First-principles data

HSE06@PBE predicts that the calcium zinc oxide Ca₂ZnO₃ (space group #71) (+3.6% biaxial strain in the (001) plane, other dimensions held) has a computed smallest direct gap of 3.755 eV.

DFT-HSE06 gives 2H-WSe2 (space group P63/mmc) (-1% biaxial strain in the (0001) plane) (remark: doubtful: the step to a band edge, which was taken from another method's bands, may not hold here) a computed smallest direct gap of 2.316 eV. When unstrained WSe2 (P63/mmc) is measured, the smallest direct gap is 1.69 eV (0 K, reflectance of the A exciton).

SCAN predicts that H₂TeO₄ (metatelluric acid) (space group #19) (-0.75% biaxial strain in the (001) plane) has a computed smallest direct gap of 2.276 eV.

DFT-PBEsol predicts that La3AgSiS7 (space group P63) (-2.25% uniaxial strain along [0001]) has a computed smallest direct gap of 1.913 eV.

HSE06@PBE gives HfSSe (space group C2/m) (+1.2% shear strain between [010] and [100]) a computed smallest direct gap of 1.205 eV.

TASK predicts that Pb2SSe (space group P3m1) has a computed smallest direct gap of 2.184 eV. In the lab, PbS0.5Se0.5 (alloy, Fm-3m) shows a band gap of 0.33 eV (300 K).

PBE0@PBE gives Ge₂Y₂Te₅ (space group #164) (-0.5% uniaxial strain along [1-100]) a computed smallest direct gap of 1.910 eV.

GFN1-xTB (tight binding) gives ordered W₀.₅Mo₀.₅S₁.₅Se₀.₅ (space group #156) (+1% biaxial strain in the (0001) plane) a computed smallest direct gap of 1.474 eV.

DFT-HSE06 gives marcasite ruthenium diphosphide a computed smallest direct gap of 1.788 eV.

B3PW91 predicts that the potassium niobium sulfide KNbS₃ (space group #160) has a computed smallest direct gap of 2.473 eV.

DFT-PBEsol predicts that Ba₂LaSbO₆ (space group #148) has a computed smallest direct gap of 4.081 eV.

DFT-r2SCAN predicts that the indium telluride In₆Te (space group #166) has a computed smallest direct gap of 0.503 eV.